W4O10(PO4) (P212121): theory against experiment

Volume
- measured: 13.56 Å³/atom (diffraction)
- calculated, r2SCAN+U: 13.72 Å³/atom
- calculated, r2SCAN: 13.74 Å³/atom